Computed values

CdI2-type CaI2 (P-3m1)
functional: HSE12
calculated direct band gap: 5.510 eV

TiZrTe₄ (P2/m), point defect Ca_Ti, sublattice concentration 1/4
functional: MACE-MPA-0 (machine-learned potential)
remark: doubtful: it includes the strain energy of another functional's geometry
substitution energy E_sub: 0.04 eV

Ge₆As₄SbP (Cm)
functional: DFT (LDA)
calculated E_gap: 0.30 eV

ZrTa2C3 (I4/mmm)
functional: optB88-vdW
near-Fermi-level density of states (DOS, window half-width ≈ 0.4 eV): 0.302 states/eV per atom

HfZr3Se6Te2 (P3m1), Cl substituting for Se (site 2 of 6), 1 in 24
functional: optB88-vdW
near-Fermi-level density of states (DOS, window half-width ≈ 0.4 eV): 0.248 states/eV per atom

Al₂FeMn (110) (Cmcm), 8.1-Å-thick slab
functional: DFT-PBEsol
electron work function: 4.66 eV

Li2CO3 (P63/mmc)
functional: DFT-HSE06
heat of formation: -1.81 eV per atom
expt.: Li2CO3 (C2/c): formation enthalpy -1200 kJ/mol, or -2.1 eV/atom (thermochemical compilation)

TaAu₃Se₄ (P-43m)
functional: DFT-r2SCAN
a-axis lattice constant: 6.079 Å

PdCo₂Si₂ (100) (P4/mbm), 13.2-Å-thick slab
functional: vdW-DF-C09
electron work function: 4.79 eV

YZrB4 (P6/mmm), neutral Zr-on-Y antisite, 24-atom cell
functional: DFT-HSE06
near-Fermi-level density of states (DOS, window half-width ≈ 0.4 eV): 0.155 states/eV per atom

Al₆P₂As₃Sb (P3m1), point defect Se_As (site 3 of 3), sublattice concentration 1/12
functional: DFT (LDA)
remark: doubtful: it includes the strain energy of another functional's geometry
substitution energy E_sub: 0.32 eV

V₂NbZrGe₂ (P4mm)
functional: DFT-r2SCAN
a-axis lattice constant: 3.649 Å
unit cell dimension c: 7.234 Å